Compound  Symmetry  System  expt.  Theory  Remark  Result
Ba3Be2As4  C2/m  -  -  DFT-r2SCAN  -  formation enthalpy -0.9 eV per atom
FeIr₇  Fm-3m  at 10 GPa  -  DFT (LDA)  not the ground state  net magnetic moment μ 0.0 μB/atom
Na₂LiAg₃C₆  R32  +1.5% uniaxial strain along [11-20]  -  PBEsol+D3  -  calculated direct gap Eg,dir 2.114 eV
ZrAgInAl  Pmmm  on the lattice of ZrZnInAl  -  DFT (LDA)  -  electronic DOS in a window of about ±0.2 eV centered on the Fermi energy 0.363 states/eV per atom; average Fermi velocity 5.953 10⁵ m/s
Pd₇In  I4/mmm  +1% uniaxial strain along [100]  -  DFT-r2SCAN  -  electronic DOS in a window of about ±0.2 eV centered on the Fermi energy 1.167 states/eV per atom; ΔE vs. the undeformed cell 0.303 meV atom⁻¹; uniaxial stress (+ tensile, − compressive) 0.574 GPa
B19 MoPt  -  -  -  DFT-HSE06  -  calculated band gap 0.0 eV
InAuI₂  C2/m  -  -  PBEsol+D3(BJ)  -  bulk modulus B 22 GPa
D019 WCo₃  P6₃/mmc  -2% biaxial strain in the (0001) plane  unstrained WCo3 (P63/mmc): volume = 11.69 Å³/atom (diffraction)  DFT-HSE06  doubtful  average volume per atom 11 Å3/atom
NaLiTe  P4/nmm  -  -  DFT-PBEsol  doubtful  average electron effective mass 0.20 m_0
Rb₂GeAs₂  Ibam  -  -  SCAN+rVV10  doubtful  average electron effective mass 0.18 m_0
FrAg₃S₂  P-3m1  -  -  DFT-r2SCAN  -  calculated direct gap Eg,dir 2.591 eV
NaBeP  P63/mmc  -  -  BEEF-vdW  -  calculated direct gap Eg,dir 1.891 eV
Ba₂ScBiO₆  R-3  +2% biaxial strain in the (0001) plane  -  M05-2X  -  calculated direct gap Eg,dir 6.671 eV
HfAu₄Al  Cmmm  -  -  DFT-PBEsol  -  formation enthalpy -0.5 eV per atom
Sr4SnSe5  R-3m  -  -  DFT-HSE06  -  calculated direct gap Eg,dir 2.162 eV
SnTiS2Se2  P3m1  -  -  TPSSh  -  calculated band gap 0.6 eV